First-principles data

We ran r2SCAN with the gap of HSE06, with independent particles on InGaSb2 (I-42d, #122) and found that its film's extinction coefficient k at 365 nm is 1.88 and its film's refractive index n at 365 nm is 3.86.

When Li16Cu5Al11 (I-43m) is calculated with r2SCAN, from the optical spectrum, the plasma energy of the free electrons is 5.29 eV.

When CaVO3 (Pnma, #62) is calculated with r2SCAN+U (remark: without LO-TO splitting), the highest zone-center phonon frequency is 904 cm-1.

When YGeTaO6 (P312, #149) is calculated with DFT-r2SCAN, the shear modulus is 79 GPa and the Young's modulus is 205 GPa.

When MgSn4Te5 (C2/m, #12) (temperature: 600, bands: hse06, carriers: holes, doping: 19) is calculated with strained cells' levels (r2SCAN, without spin-orbit coupling), the holes' deformation potential is 3.7 eV.

When Li2Lu2Y4N7 (R-3m) is calculated with DFT-r2SCAN, the volume is 13.2 Å³/atom.

When SnSb2Te4 (P63mc, #186) is calculated with r2SCAN+rVV10, the shear modulus is 19 GPa and the Young's modulus is 49 GPa.

We ran PBE0 on Lu6HfO11 (Cmc21, #36) and found that its calculated least direct gap is 6.13 eV, its density is 8.37 g/cm³ and its energy above competing phases is 54 meV/atom.

We ran DFT-r2SCAN on TiW4Si3 (I4/mcm, #140) and found that its formation energy is -0.23 eV/atom.

When LaAuSn (F-43m, #216) is calculated with DFT-r2SCAN, the density is 8.93 g/cm³, the energy above competing phases is -77 meV/atom and the cohesive energy is 4.49 eV/atom.

When Mg3B2O2 (R-3m, #166) is calculated with DFT-r2SCAN, the resistivity at 300 K of a square wire 8 nm wide in r2SCAN is 47.2 μΩ cm.

In experiments on TiNiSb (F-43m), the volume is 16.92 Å³/atom (diffraction). We ran r2SCAN+rVV10 on half-Heusler TiNiSb and found that its volume is 17.0 Å³/atom.

We ran r2SCAN+rVV10 on the (001) surface of MgH2 (Cmce, #64) and found that its surface energy is 0.09 J/m2.

Experiment gives GaSe (P63mc) a band gap of 3.5 eV (film, 1 layer, 77 K, scanning tunnelling spectroscopy). We ran HSE06+D3 on δ-GaSe and found that its calculated band gap is 1.71 eV.

When the (201) surface of SbTeBr (Pnma, #62) is calculated with r2SCAN+D4, the surface energy is 0.18 J/m2.

We ran r2SCAN+rVV10 on the (11-2) surface of NaCdBSe3 (Cc, #9) and found that its surface energy is 0.43 J/m2.